Computed values

| Formula | Symmetry | System | measured | Functional | Remark | Calculated band gap [eV] |
|---|---|---|---|---|---|---|
| TiP2O6F2 | P-3 | - | - | r2SCAN+rVV10 | - | 3.6 |
| (Ba<sub>0.35</sub>Sr<sub>0.65</sub>)<sub>2</sub>CuO<sub>3</sub> | Immm, orthorhombic | substitutionally disordered alloy | - | DFT-HSE06 | - | 2.9 |
| Y<sub>0.754</sub>Ho<sub>0.246</sub>N | Fm-3m, cubic | substitutionally disordered alloy | - | DFT-HSE06 | 4f levels left out | 1.1 |
| triclinic HgNbS<sub>4</sub> | P-1, triclinic | - | - | r2SCAN+rVV10 | - | 0.8 |
| HgMgS (Hg fraction 0.109) | F-43m, cubic | substitutionally disordered alloy | - | DFT-HSE06 | - | 3.5 |
| ZnGe(As<sub>0.375</sub>P<sub>0.625</sub>)<sub>2</sub> | I-42d, tetragonal | substitutionally disordered alloy | - | DFT-HSE06 | - | 1.7 |
| HfS0.481Se1.519 | P-3m1 | random alloy | - | DFT-HSE06 | - | 1.3 |
| CdSTe (Te fraction 0.75) | P6<sub>3</sub>mc, hexagonal | substitutionally disordered alloy | - | DFT-HSE06 | - | 1.5 |
| CuB2O4 | I-42d | - | band gap = 4.0 eV (tetragonal, single crystal, optical absorption) | DFT-r2SCAN | - | 1.4 |
| hexagonal Zr<sub>6</sub>SiSb<sub>2</sub> | P-62m, hexagonal | - | - | DFT-r2SCAN | - | 0.0 |
| SrSi<sub>0.25</sub>Ge<sub>0.75</sub>O<sub>3</sub> | C2/c, monoclinic | substitutionally disordered alloy | - | DFT-HSE06 | - | 5.4 |
| (Ba<sub>0.75</sub>Sr<sub>0.25</sub>)<sub>2</sub>CuO<sub>3</sub> | Immm, orthorhombic | substitutionally disordered alloy | - | DFT-HSE06 | - | 2.6 |
| Ti1.5Al0.5O3 | P-1 | random alloy | - | DFT-HSE06 | - | 1.9 |
| CdSSe (Se fraction 0.636) | P6<sub>3</sub>mc, hexagonal | substitutionally disordered alloy | - | DFT-HSE06 | - | 1.8 |
| monoclinic HfTe<sub>2</sub>S<sub>6</sub> | C2/m, monoclinic | - | - | r2SCAN+rVV10 | - | 1.1 |
| eulytite-type Bi<sub>4</sub>Ge<sub>3</sub>O<sub>12</sub> | - | - | band gap = 4.1 eV (eulytite, 298 K, approximate value) | DFT-r2SCAN | - | 4.2 |
| A-type Y2O3 | P-3m1 | - | Y2O3 (bixbyite, Ia-3): band gap = 5.5 eV | DFT-r2SCAN | - | 4.7 |
| LaV<sub>0.5</sub>Pd<sub>0.5</sub>O<sub>3</sub> | Pnma, orthorhombic | substitutionally disordered alloy | - | DFT-HSE06 | - | 2.5 |
| monoclinic LaTaO<sub>4</sub> | P2<sub>1</sub>/c, monoclinic | - | - | DFT-r2SCAN | - | 4.0 |
| VO2 | Pmma | - | VO2 (monoclinic): band gap = 0.6 eV (semiconducting phase, approximate value) | r2SCAN+U | - | 0.5 |
| V<sub>0.75</sub>Mo<sub>0.25</sub>P<sub>4</sub> | C2/c, monoclinic | substitutionally disordered alloy | - | DFT-HSE06 | - | 0.8 |
| B<sub>0.75</sub>Ga<sub>0.25</sub>N | P6<sub>3</sub>/mmc, hexagonal | substitutionally disordered alloy | - | DFT-HSE06 | The cell didn't keep the structure that is given, since its atoms moved up to 1.3 Å from their sites, so its values are those of a distorted form | 4.2 |
| In2Si0.5Ge1.5O7 | C2/m | random alloy | - | DFT-HSE06 | - | 4.0 |